Calculated properties

monoclinic PtSe2O5 [C2/c]; rVV10; shear modulus (Hill average): 18.04 GPa; Young's modulus (Hill average): 44.52 GPa; Poisson's ratio (Hill average): 0.234
zinc-blende GaSb [F-43m]; PBE; shear modulus (Hill average): 28.82 GPa; Young's modulus (Hill average): 71.29 GPa; elastic constant C11: 72.92 GPa; elastic constant C12: 31.27 GPa; elastic constant C44: 35.83 GPa; Poisson's ratio (Hill average): 0.237 [experimental value: shear modulus = 34.2 GPa (isotropic average of measured elastic constants), Young's modulus = 76 GPa (sphalerite), C11 = 88.4 GPa (at 298 K, from ultrasonic wave velocities), C12 = 40.23 GPa (single crystal, 300 K), C44 = 43.3 GPa (zincblende, single crystal), Poisson's ratio = 0.3 (sphalerite)]
trigonal PdAuCuSn2 [P3m1]; PET-OMAD-S (machine-learned potential); shear modulus (Hill average): 18.16 GPa; Young's modulus (Hill average): 51.48 GPa; elastic constant C11: 130.8 GPa; elastic constant C12: 103.7 GPa; elastic constant C13: 75.21 GPa; elastic constant C33: 169.0 GPa
trigonal Sn2Si6C7Ge [P3m1]; MACE-MPA-0 (machine-learned potential); shear modulus (Hill average): 81.34 GPa; Young's modulus (Hill average): 206.4 GPa; elastic constant C11: 245.8 GPa; elastic constant C12: 76.93 GPa; elastic constant C13: 94.81 GPa; elastic constant C33: 333.6 GPa
monoclinic In2Ga2AlSb5 [Cm]; MACE-MPA-0 (machine-learned potential); shear modulus (Hill average): 21.93 GPa; Young's modulus (Hill average): 56.69 GPa; Poisson's ratio (Hill average): 0.293; Vickers hardness (empirical estimate): 3.311 GPa; longitudinal speed of sound in a polycrystal: 3.798 km/s; transverse speed of sound in a polycrystal: 2.056 km/s
hexagonal Ga2TeSe [P-6m2]; PBE+D3(BJ); shear modulus (Hill average): 18.84 GPa; Young's modulus (Hill average): 46.41 GPa; elastic constant C11: 81.05 GPa; elastic constant C12: 21.89 GPa; elastic constant C13: 11.46 GPa; elastic constant C33: 34.11 GPa
InAlS3 [R3c]; r2SCAN; shear modulus (Hill average): 40.65 GPa; Young's modulus (Hill average): 106.2 GPa; elastic constant C11: 160.4 GPa; elastic constant C12: 75.51 GPa; elastic constant C13: 51.90 GPa; elastic constant C33: 146.8 GPa
tetragonal Mn2ZnAl [P4/mmm]; PET-OMat-S (machine-learned potential); shear modulus (Hill average): 82.25 GPa; Young's modulus (Hill average): 194.9 GPa; elastic constant C11: 218.3 GPa; elastic constant C12: 39.79 GPa; elastic constant C13: 65.17 GPa; elastic constant C33: 155.1 GPa
monoclinic ReCoSi2 [P21]; MACE-MPA-0 (machine-learned potential); shear modulus (Hill average): 120.1 GPa; Young's modulus (Hill average): 307.7 GPa
tetragonal GaAl4P5 [I-4]; SevenNet-l3i5+D3(BJ) (machine-learned potential); shear modulus (Hill average): 41.55 GPa; Young's modulus (Hill average): 108.4 GPa; elastic constant C11: 137.9 GPa; elastic constant C12: 63.73 GPa; elastic constant C13: 75.45 GPa; elastic constant C33: 126.2 GPa
cubic B4Sb3As [P-43m]; LDA; shear modulus (Hill average): 100.5 GPa; Young's modulus (Hill average): 233.8 GPa; Poisson's ratio (Hill average): 0.163; Vickers hardness (empirical estimate): 15.18 GPa; longitudinal speed of sound in a polycrystal: 6.379 km/s; transverse speed of sound in a polycrystal: 4.048 km/s
orthorhombic Ba2SnAs2 [Cmc21]; PET-MAD-S 1.6 (machine-learned potential); shear modulus (Hill average): 18.48 GPa; Young's modulus (Hill average): 47.13 GPa; highest zone-centre vibration of the computed cell: 188.0 cm⁻¹; Poisson's ratio (Hill average): 0.275; longitudinal speed of sound in a polycrystal: 3.316 km/s; transverse speed of sound in a polycrystal: 1.847 km/s
orthorhombic Co2PtPd [Pmmm]; SevenNet-0 (machine-learned potential); shear modulus (Hill average): 63.43 GPa; Young's modulus (Hill average): 171.2 GPa; Poisson's ratio (Hill average): 0.350; longitudinal speed of sound in a polycrystal: 4.608 km/s; transverse speed of sound in a polycrystal: 2.216 km/s; elastic Debye temperature: 311.7 K
orthorhombic Co3Cu2 [Immm]; MEAM (force field); shear modulus (Hill average): 58.55 GPa; Young's modulus (Hill average): 156.5 GPa; Poisson's ratio (Hill average): 0.337; longitudinal speed of sound in a polycrystal: 5.195 km/s; transverse speed of sound in a polycrystal: 2.577 km/s; elastic Debye temperature: 382.1 K
rhombohedral Ni3Au2 [R-3m]; SevenNet-0 (machine-learned potential); shear modulus (Hill average): 25.95 GPa; Young's modulus (Hill average): 73.77 GPa; elastic constant C11: 215.7 GPa; elastic constant C12: 156.2 GPa; elastic constant C13: 116.7 GPa; elastic constant C33: 206.4 GPa
rhombohedral AlB4N5 [R3m]; PET-OMat-S (machine-learned potential); shear modulus (Hill average): 251.5 GPa; Young's modulus (Hill average): 592.2 GPa; elastic constant C11: 663.7 GPa; elastic constant C12: 141.4 GPa; elastic constant C13: 71.33 GPa; elastic constant C33: 863.5 GPa
PbMg5Te2Se4 [Cm]; PET-OMat-S+D3(BJ) (machine-learned potential); shear modulus (Hill average): 10.07 GPa; Young's modulus (Hill average): 27.56 GPa; highest zone-centre vibration of the computed cell: 313.5 cm⁻¹; Poisson's ratio (Hill average): 0.369; longitudinal speed of sound in a polycrystal: 3.370 km/s; transverse speed of sound in a polycrystal: 1.537 km/s
rhombohedral Ca4In4SbAs3 [R3m]; PET-OMAD-S (machine-learned potential); shear modulus (Hill average): 30.13 GPa; Young's modulus (Hill average): 73.42 GPa; elastic constant C11: 75.25 GPa; elastic constant C12: 24.25 GPa; elastic constant C13: 28.22 GPa; elastic constant C33: 79.90 GPa
CdHgZnTe3 [Imm2]; Stillinger-Weber (force field); shear modulus (Hill average): 17.78 GPa; Young's modulus (Hill average): 47.22 GPa; Poisson's ratio (Hill average): 0.328; longitudinal speed of sound in a polycrystal: 3.244 km/s; transverse speed of sound in a polycrystal: 1.641 km/s; elastic Debye temperature: 172.7 K
ZrSn3S8 [R-3m]; PBEsol; shear modulus (Hill average): 24.41 GPa; Young's modulus (Hill average): 60.64 GPa; elastic constant C11: 77.95 GPa; elastic constant C12: 22.82 GPa
Li4Zn4Sb3P [P-43m]; PET-MAD-S 1.6 (machine-learned potential); shear modulus (Hill average): 34.43 GPa; Young's modulus (Hill average): 83.16 GPa; highest zone-centre vibration of the computed cell: 354.6 cm⁻¹; energy of mixing from LiZnP and LiZnSb in the F-43m structure: 27.28 meV/atom; Poisson's ratio (Hill average): 0.207; longitudinal speed of sound in a polycrystal: 4.398 km/s
rhombohedral Hg2Zn3S4Se [R3m]; Stillinger-Weber (force field); shear modulus (Hill average): 29.62 GPa; Young's modulus (Hill average): 79.17 GPa; elastic constant C11: 120.7 GPa; elastic constant C12: 60.73 GPa; elastic constant C13: 58.00 GPa; elastic constant C33: 131.6 GPa
ScInGaAlSe6 [R3]; PET-OMAD-S (machine-learned potential); shear modulus (Hill average): 23.15 GPa; Young's modulus (Hill average): 62.56 GPa; elastic constant C11: 111.1 GPa; elastic constant C12: 54.09 GPa; elastic constant C13: 48.52 GPa; elastic constant C33: 106.5 GPa
Si3C2Ge [I-4m2]; MACE-MPA-0 (machine-learned potential) (remark: doubtful: it relaxed to a cell whose proportions differ from the given one's by over 8%); shear modulus (Hill average): 65.56 GPa; Young's modulus (Hill average): 170.7 GPa; elastic constant C11: 243.8 GPa; elastic constant C12: 69.62 GPa; elastic constant C13: 111.0 GPa; elastic constant C33: 226.0 GPa